At the PET-OMAD-S (machine-learned potential) level, Ti2PdSb3 (space group P-4m2) shows a lowest optical phonon frequency at Γ (imaginary shown as negative) of 77.07 cm-1. At the BEEF-vdW level, LiSr2AgSb2 (space group P-6m2) shows a VRH shear modulus G of 25.61 GPa, a Hill Young's modulus EH of 61.79 GPa, an elastic stiffness c11 of 86.07 GPa, an elastic stiffness c12 of 24.87 GPa and an elastic stiffness c13 of 16.35 GPa. At the GGA-PBEsol level, Cd3Mg5S6Se2 (space group P3m1) shows a lowest optical phonon frequency at Γ (imaginary shown as negative) of 22.32 cm-1. According to HSE03, Ga2S2Te (space group I41md) ([100] axis strained uniaxially by -3%) has a calculated min. direct gap of 2.790 eV. According to r²SCAN, Zr6Cr3IrPt2 (space group Cmmm) has a net magnetic moment μ of 0.23 Bohr magnetons per atom. At the r2SCAN+rVV10 level, VPb2I6 (space group C2/m) (remark: without LO-TO splitting) shows a maximum zone-center phonon frequency (no LO-TO splitting) of 187 cm-1. According to HSE, Fe3NiB2 (space group Fmm2) has a volume of 9.2 Å³ per atom. According to LAK, ordered ZrSe0.5S0.5 (space group Imma) has an electronic DOS in a window of about ±0.4 eV centered on the Fermi energy of 0.574 states/eV per atom. According to optPBE-vdW, PoTeSe4 (space group C2) has a calculated band gap Eg of 0.46 eV. Experiment gives H2 (P63/mmc) at ambient pressure a highest zone-centre phonon of 4150 cm⁻¹ (coherent Raman spectroscopy of the Q1(0) vibron). At the PBEsol+D3 level, H (space group Pa-3) (external pressure of 3 GPa) (remark: without LO-TO splitting) shows a maximum zone-center phonon frequency (no LO-TO splitting) of 4061 cm-1. At the r²SCAN level, Ge4C (space group R3m) (remark: without LO-TO splitting) shows a maximum zone-center phonon frequency (no LO-TO splitting) of 634 cm-1. In the lab, unstrained SiC (2H, P63mc) shows a band gap of 3.3 eV (298 K, indirect, approximate). According to GFN1-xTB (tight binding), wurtzite SiC (sheared by +4.5% between the [1-100] and [11-20] axes) has a calculated band gap Eg of 2.58 eV. According to optB88-vdW, Ba4CaSe5 (space group R-3m) (remark: without LO-TO splitting) has a maximum zone-center phonon frequency (no LO-TO splitting) of 213 cm-1. According to GGA-PBEsol, Mg6CdO7 (space group R-3m) has an incompressibility of 157 GPa. According to OFR2, CdMn2TiO6 (space group R3) (lattice fixed to that of CdMn2SnO6) has a net magnetic moment μ of 0.80 Bohr magnetons per atom. At the GGA-PBEsol level, NaPS2 (space group C2/c) shows a calculated min. direct gap of 1.316 eV. At the PET-OMAD-S (machine-learned potential) level, LiCuGa2Se4 (space group I-42m) (+1% [100] uniaxial strain, lateral dimensions fixed) shows a strain energy per atom of 0.504 meV/atom and a uniaxial stress (tension positive) of 0.723 GPa. At the HSE level, Hf2N2S (space group P-3m1) (external pressure of 2 GPa) shows a calculated min. direct gap of 3.039 eV. When Na2S (cubic, Fm-3m) is measured, the formation enthalpy is -372 kJ/mol (298 K). According to HSE, Na2S (space group P42/mnm) has an E_f of -1.07 eV per atom. According to PET-OMat-S (machine-learned potential), In5N2AsSb2 (space group R3m) has an E_f of 0.21 eV per atom. According to SevenNet-0 (machine-learned potential), CsNCO (space group R3m) has an incompressibility of 16 GPa. According to GGA-PBEsol, BaTa2S6 (space group P-31m) (remark: doubtful) has an orientationally averaged effective hole mass (harmonic average) of 0.599 mₑ. At the rVV10 level, As2SnSe5 (space group P1) shows a lowest optical phonon frequency at Γ (imaginary shown as negative) of 42.61 cm-1. According to r²SCAN, Cd2Si2P3Bi (space group C2) has an orientationally averaged effective hole mass (harmonic average) of 0.174 mₑ. According to HSE06+D3(BJ), PdNb2S4Te2 (space group C2/m) has an E_f of -0.89 eV per atom. At the GGA-PBEsol level, β-SrGeP2O8 ([010] axis strained uniaxially by +1%) shows a lowest optical phonon frequency at Γ (imaginary shown as negative) of 36.72 cm-1, an ε∞ (isotropic average) of 3.023 and a n_avg (long-wavelength limit, mean over directions) of 1.739. At the r²SCAN level, Na2ZnSnSe4 (space group I-42m) (remark: doubtful) shows a static relative permittivity of 7.7. At the SevenNet-0 (machine-learned potential) level, Li2CdI4 (space group P-42m) (biaxially strained by -1.2% in the (001) plane) shows a volume of 38.2 Å³ per atom. According to HSE06+D3(BJ), Bi3InS6 (space group R3m) (+4.5% biaxial strain in the (0001) plane) has a calculated band gap Eg of 0.95 eV. According to HSE, Ca4AsSeSCl (space group I-4m2) (remark: doubtful: it includes the strain energy of another functional's geometry) has a mixing energy relative to Ca4AsS2Cl and Ca4AsSe2Cl in the I4/mmm structure of 1.383 meV/atom. At the r²SCAN level, In2B4As3Sb3 (space group P3m1) shows a volume of 20.5 Å³ per atom. At the MACE-MPA-0 (machine-learned potential) level, SrAl2O4 (space group Fd-3m) shows a VRH shear modulus G of 46.83 GPa, a Hill Young's modulus EH of 127.8 GPa, an elastic stiffness c11 of 184.1 GPa, an elastic stiffness c12 of 143.5 GPa, an elastic stiffness c44 of 81.03 GPa and a VRH Poisson's ratio of 0.364.